Calculated properties

According to HSE06, a (101) slab of tetragonal chromium cobalt boride (Cr₂CoB₂) (P4/mbm, #127) (thickness t = 9.1 Å) has a calculated E_gap of 0.00 eV. At the HISS level, orthorhombic vanadium tungsten silicide (VW₄Si₁₀) (Fmmm, #69) shows a calculated E_gap of 0.00 eV. At the HSE06 level, hexagonal SnZnSeTe (P6₃mc, #186) shows a calculated E_gap of 0.99 eV. According to r2SCAN+D4, the tetragonal Cu-Zn-Al compound CuZn₂Al(100) surface (I4/mmm, #139) (thickness t = 7.5 Å) has a calculated E_gap of 0.00 eV. At the HISS level, a (100)-oriented slab of potassium silver fluoride (KAgF₅) (≈13-Å-thick layer with the outermost F substituted by Cl, indices in the ordered crystal's lattice basis) shows a calculated E_gap of 0.00 eV. According to r2SCAN+rVV10, HfW2RuO8 (Cmm2) has a calculated E_gap of 0.00 eV. According to HISS, a (010)-oriented slab of hafnium gold nitride (HfAuN) (≈10-Å-thick layer with the outermost Au substituted by Hg, indices in the ordered crystal's lattice basis) has a calculated E_gap of 0.00 eV. According to HISS, monoclinic Hf₂SnS₅Se (Cm, #8) has a calculated E_gap of 1.71 eV. According to HISS, a (001) slab of orthorhombic thallium mercury chloride (TlHgCl₃) (Pnma, #62) (thickness t = 13.9 Å) has a calculated E_gap of 4.28 eV. In experiments on bulk TlHgCl3 (Pnma), the band gap is 2.74 eV (single crystal, 292 K, optical absorption edge). At the optB88-vdW level, a sheet of Ge2STe (Pmc21) (1 layer) shows a calculated E_gap of 1.08 eV. According to HSE06+D3(BJ), a two-dimensional crystal of tetragonal ThOPo (P4/nmm, #129) (1L) has a calculated E_gap of 1.43 eV. At the LDA level, a (100) slab of tetragonal scandium aluminum germanide (ScAlGe) (P4/nmm, #129) (thickness t = 15.4 Å) shows a calculated E_gap of 0.00 eV. At the HSE06 level, a two-dimensional crystal of hexagonal molybdenum telluride (MoTe₂) (P6₃mc, #186) (2-layer) shows a calculated E_gap of 1.49 eV. Experimentally, MoTe2 (P63/mmc) has an optical gap of 1.1 eV (nanostructure, 1 layer, absorption spectrum). According to HSE06, a (010) slab of orthorhombic manganese boride (MnB₄) (Pnnm, #58) (thickness t = 10.7 Å) has a calculated E_gap of 0.00 eV. According to HSE06, La2ZnPtO6 (R-3) has a calculated E_gap of 3.53 eV. At the r2SCAN level, the tetragonal ordered W₀.₅Mo₀.₅Si(110) surface (P4mm, #99) (thickness t = 8.9 Å) shows a calculated E_gap of 0.00 eV. At the r2SCAN level, rhombohedral strontium tantalum niobium oxide (Sr₃TaNbO₈) (R3m, #160) shows a calculated E_gap of 4.90 eV. According to HSE06, the cubic Ca-La-Pd-Au compound CaLaPdAu(110) surface (F-43m, #216) (thickness t = 10.2 Å) has a calculated E_gap of 0.00 eV. According to HSE06, the (11-20) surface of Rh2Co3Ni (P3m1) (3.9 Å film) has a calculated E_gap of 0.00 eV. At the HSE03 level, tetragonal Sc-Pd-Ag compound Sc₄PdAg₃ (P4/mmm, #123) shows a calculated E_gap of 0.00 eV. According to TM, tetragonal Ni-Ag-Al compound Ni₄AgAl₅ (P4/mmm, #123) has a calculated E_gap of 0.00 eV. According to r2SCAN, the (10-10) surface of Sc3RuCo2Sn3 (P-62m) (19.2 Å film) has a calculated E_gap of 0.00 eV. According to HSE06, a (010) slab of monoclinic zinc bismuth fluoride (ZnBi₂F₈) (C2/m, #12) (thickness t = 3.7 Å) has a calculated E_gap of 5.51 eV. At the PBEsol level, the tetragonal Y-Ag compound Y₄Ag(101) surface (I4/mmm, #139) (thickness t = 10.4 Å) shows a calculated E_gap of 0.00 eV.